When Na8 O1 S3 (I4/mmm) is calculated with SCAN, the cell volume per atom is 20.2 Å3/atom.
We ran r²SCAN on Nb1 O3 Sr1 (Pnma) and found that its cell volume per atom is 13.1 Å3/atom. In the lab, Nb1 O3 Sr1 (Pnma) shows a volume of 13.07 Å³/atom (diffraction).
We ran r²SCAN on CaO (P63/mmc) and found that its cell volume per atom is 16.4 Å3/atom. In the lab, CaO (Fm-3m) shows a volume of 13.95 Å³/atom (298 K, diffraction).
When Ag1 Ir1 Sm2 (P2$_1$/m) is calculated with PBEsol, the cell volume per atom is 23.5 Å3/atom.
When Cs8 N22 O2 (P4$_2$cm) is calculated with r²SCAN, the cell volume per atom is 21.6 Å3/atom.
When As11 Bi5 O23 (P1) is calculated with r2SCAN+rVV10, the cell volume per atom is 15.5 Å3/atom.
When Al4 Co3 Mn1 (R$\bar{3}$m) is calculated with r²SCAN, the cell volume per atom is 12.1 Å3/atom.
We ran r2SCAN+rVV10 on Sr1 Te2 Zn1 (Pnma) and found that its cell volume per atom is 31.7 Å3/atom.
We ran PBEsol on LiAl7O2N6 (P2/m) and found that its cell volume per atom is 10.4 Å3/atom.
When Al1 O4 Re1 (C2/m) is calculated with r2SCANh, the cell volume per atom is 9.7 Å3/atom.
When Lu4Te5 (I4/m) is calculated with r²SCAN, the cell volume per atom is 29.9 Å3/atom.
We ran HSE06 on C3 Ga2 O9 (R$\bar{3}$c) and found that its cell volume per atom is 11.3 Å3/atom.
We ran r2SCAN+rVV10 on Rb2 Sb2 Si1 (Ibam) and found that its cell volume per atom is 38.5 Å3/atom.
When As10 Cs3 Ga13 (R$\bar{3}$) is calculated with r2SCAN+rVV10, the cell volume per atom is 24.2 Å3/atom.
We ran r²SCAN on Ba3 Pd2 (C2/m) and found that its cell volume per atom is 37.9 Å3/atom.
When Ag2 Cd1 S2 Se2 Sn1 (P2$_1$) is calculated with r2SCAN+rVV10, the cell volume per atom is 25.8 Å3/atom.